* GeSi5 (P2/m), at 3 GPa: SevenNet-0 (machine-learned potential) (remark: without LO-TO splitting) highest zone-center phonon frequency 418 cm⁻¹
* yttrium oxide chloride (Cmme, orthorhombic), keeping the NdOCl lattice: GGA-PBEsol (remark: doubtful) mean electron effective mass 0.96 electron masses
* diiron trioxide (R-3c, rhombohedral), uniaxial strain ∥ [0001]: -2%: GGA-PBE mean transverse strain 0.746 %
* cadmium selenite (Pnma, orthorhombic): GGA-PBEsol longest distance from Se to its first shell of neighbours 1.740 Å
* ZnGeTe2 (R-3m, rhombohedral): GGA-PBEsol volume 24.0 Å³ per atom
* Pb3SiS (P3m1), at 2 GPa: GGA-PBEsol volume 25.8 Å³ per atom
* delafossite ScAgO2 (R-3m, rhombohedral): MS2 mean electron effective mass 0.59 electron masses
* BaSrTi2O6 (P4/mmm), on the lattice of BaSrHf2O6: GGA-PBE calculated band gap 1.46 eV [expt.: Ba0.5Sr0.5TiO3 (alloy, Pm-3m): optical gap 3.96 eV (film)]
* TaMoSe4 (Cm, monoclinic), (100) biaxial strain, ε∥ = +2%, ε⊥ = 0: PBE+D3(BJ) density of states within about 0.2 eV of the Fermi level 0.520 states/eV per atom, energy relative to the unstrained cell 10.18 meV/atom, mean in-plane stress, positive in tension 3.963 GPa
* Na6Cl5I (Cmmm, orthorhombic), ε_biax = +0.5% in the (001) plane: GGA-PBEsol energy relative to the unstrained cell 0.000 meV/atom, mean in-plane stress, positive in tension 0.264 GPa
* tin difluoride (P42/mnm, tetragonal): GGA-PBE volume 19.8 Å³ per atom [expt.: SnF2 (P212121): volume 18.11 Å³/atom (diffraction)]
* Ga5AlP6 (Cm): r2SCAN meta-GGA calculated band gap 1.86 eV
* wurtzite GaAs (P63mc): DFT-LDA lowest optical phonon at the zone centre (negative if imaginary) 57.06 cm⁻¹
* Y2SrTiO6 (R32, rhombohedral), under an applied pressure of 4 GPa: GGA-PBEsol volume 14.0 Å³ per atom
* GeAs2S2Te2 (Imm2, orthorhombic): PET-OMat-S (machine-learned potential) volume 27.4 Å³ per atom
* Al2NP (R3m), Pm order with 50% unlike pairs: r2SCAN meta-GGA energy relative to the R3m order 0.000 meV/atom
* Cu2FeSnSe4 (Fmm2), -2.4% biaxial strain in the (100) plane, other dimensions held: MACE-MPA-0 (machine-learned potential) energy relative to the unstrained cell 11.27 meV/atom, mean in-plane stress, positive in tension -3.365 GPa
* ordered MoSe0.75S1.25 (Cm, monoclinic), ε_biax = -2.4% in the (100) plane: r²SCAN+D3(BJ) longest distance from Mo to its first shell of neighbours 2.515 Å, strain normal to the (100) plane 1.023 %
* TiIrGe2 (Pmn21, orthorhombic), keeping the TiNiGe2 lattice: GGA-PBE density of states within about 0.2 eV of the Fermi level 0.543 states/eV per atom
* TiNbO4 (Cmmm, orthorhombic), shear strain of +3% between the [001] and [010] directions: DFT-LDA density of states within about 0.2 eV of the Fermi level 0.562 states/eV per atom
* GaAlN2 (P3m1): GGA-PBEsol lowest optical phonon at the zone centre (negative if imaginary) 181.4 cm⁻¹, mean electronic relative permittivity 5.129, long-wavelength refractive index (mean over directions) 2.265, birefringence (extraordinary less ordinary index) 0.038 [expt.: Al0.5Ga0.5N (alloy, P63mc): electronic permittivity 4.4 (film, in the basal plane, infrared ellipsometry)]
* L12 Fe3Ni (Pm-3m, cubic), (111) biaxial strain, ε∥ = -3.6%, ε⊥ = 0: GGA-PBEsol density of states within about 0.2 eV of the Fermi level 1.532 states/eV per atom, spin polarisation near the Fermi level 33.89 %, largest spin moment on one atom 1.464 μB, mean in-plane stress, positive in tension -21.14 GPa
* LaAlO3 (P-3m1): GGA-PBEsol formation energy -2.79 eV per atom [expt.: La2Al2O6 (R-3c): formation enthalpy -3588 kJ/mol (298 K)]
* MoRu (P-6m2, hexagonal), ε_biax = +1.6% in the (0001) plane: DFT-LDA volume 14.4 Å³ per atom
* HfGeSi2O8 (Imm2, orthorhombic): GLLB-SC mean electron effective mass 0.42 electron masses
* Na2SnHfO4 (Cm, monoclinic), keeping the Cu2SnHfO4 lattice: rev-vdW-DF2 mean distance to the nearest neighbour 2.086 Å, mean distance from the Na site to its 4 nearest neighbours 2.234 Å
* AuCuV2Se4 (P-6m2): GGA-PBE density of states within about 0.2 eV of the Fermi level 0.518 states/eV per atom
* Mo2Se2TeS, sheet, +3% biaxial strain in its plane: CHGNet 0.3.0 (machine-learned potential) energy relative to the unstrained cell 7.036 meV/atom, mean in-plane stress, positive in tension 0.847 N/m
* GeSi2 (Imm2), +0.8% biaxial strain in the (001) plane: GW (G0W0@PBE) calculated smallest direct gap 1.530 eV
* SnZrF6, nanosheet: GGA-PBEsol electron affinity 2.03 eV
* perovskite caesium cadmium fluoride, ε_biax = +3% in the (111) plane: GGA-PBEsol mean electron effective mass 0.40 electron masses
* TaTi3Se8 (P-3m1, trigonal), ε_biax = +3.6% in the (0001) plane: PBE+D3(BJ) volume 21.7 Å³ per atom